{"compound": "beta-tellurium dioxide", "system": "at a pressure of 6 GPa", "expt.": "TeO2 (Pbca) at ambient pressure: optical gap = 3.7 eV (optical absorption)", "method": "HSE06+D3", "computed band gap E_g [eV]": 3.2}
{"compound": "Fe2CoMn", "space_group": "P4/mmm, no. 123", "system": "ε_[001] = +1.5%, uniaxial", "method": "DFT (PBEsol)", "computed band gap E_g [eV]": 0.0}
{"compound": "HgPbSeTe", "space_group": "P2/m, no. 10", "method": "SOGGA", "computed band gap E_g [eV]": 0.0}
{"compound": "Fe3AlInSi3", "space_group": "P-1", "system": "-2% biaxial strain in the (001) plane", "method": "GW (G0W0 from HSE06)", "remark": "doubtful", "computed band gap E_g [eV]": 1.1}
{"compound": "W5Al", "space_group": "C2/m, no. 12", "method": "vdW-DF3-opt2", "computed band gap E_g [eV]": 0.0}
{"compound": "Hf2SnSe3Te3", "space_group": "P3m1", "method": "HSE06+D3(BJ)", "computed band gap E_g [eV]": 0.0}
{"compound": "Cr2VTa5", "space_group": "I4/mmm, no. 139", "system": "(110) plane strained biaxially by +4.5%, remaining dimensions unchanged", "method": "HSEsol", "computed band gap E_g [eV]": 0.0}
{"compound": "BePbPSb", "space_group": "Cc", "method": "hybrid DFT (HSE06)", "computed band gap E_g [eV]": 0.0}
{"compound": "Nb4Pb2Ba3O15", "space_group": "P3m1, no. 156", "method": "hybrid DFT (HSE06)", "computed band gap E_g [eV]": 4.2}
{"compound": "CdBeGeO4", "space_group": "I-4, no. 82", "method": "hybrid DFT (HSE06)", "computed band gap E_g [eV]": 4.3}
{"compound": "Ir3P2", "space_group": "P-4m2, no. 115", "method": "hybrid DFT (HSE06)", "computed band gap E_g [eV]": 0.0}
{"compound": "YNa2AsO4", "space_group": "P2/m, no. 10", "method": "DFT (LDA)", "computed band gap E_g [eV]": 1.5}
{"compound": "LaRu2SiP", "space_group": "I4mm", "system": "on the lattice of SrRu2SiP", "method": "hybrid DFT (HSE06)", "computed band gap E_g [eV]": 0.0}
{"compound": "C20H12As4S4", "space_group": "C2/c, no. 15", "method": "DD-RSH-CAM", "computed band gap E_g [eV]": 2.0}
{"compound": "C4H7BrClNS2", "space_group": "Cc", "system": "at 2 GPa", "method": "HSE06+D3", "computed band gap E_g [eV]": 3.6}
{"compound": "Sc4GeTe3", "space_group": "Pm-3m, no. 221", "system": "+2% isotropic strain within the (001) plane", "method": "WC", "computed band gap E_g [eV]": 0.0}
{"compound": "ε-Fe2N-type ditungsten carbide", "expt.": "W2C (hexagonal): band gap = 0 eV (a metal, no gap)", "method": "hybrid DFT (HSE06)", "computed band gap E_g [eV]": 0.0}
{"compound": "Zr4S5Se2Te", "space_group": "P3m1, no. 156", "system": "at a pressure of 2 GPa", "method": "HSE06+D3(BJ)", "computed band gap E_g [eV]": 0.0}
{"compound": "AgNpCsS3", "space_group": "Cmcm, no. 63", "system": "(001) plane strained biaxially by +3.6%, remaining dimensions unchanged", "method": "hybrid DFT (HSE06)", "remark": "doubtful", "computed band gap E_g [eV]": 2.0}
{"compound": "HgZn5SiO8", "space_group": "Immm, no. 71", "method": "TM", "computed band gap E_g [eV]": 0.0}
{"compound": "Sn6Ge7Pb3", "space_group": "Pm, no. 6", "system": "at a pressure of 1 GPa", "method": "optB88-vdW", "computed band gap E_g [eV]": 0.0}
{"compound": "Nb4Se3S5", "space_group": "P3m1, no. 156", "method": "HISS", "computed band gap E_g [eV]": 0.0}
{"compound": "Y6As5S", "space_group": "C2/m", "method": "DFT (r2SCAN)", "computed band gap E_g [eV]": 0.0}
{"compound": "BiRu2O6", "space_group": "P-31m, no. 162", "system": "+1% isotropic strain within the (0001) plane", "method": "OFR2", "computed band gap E_g [eV]": 0.0}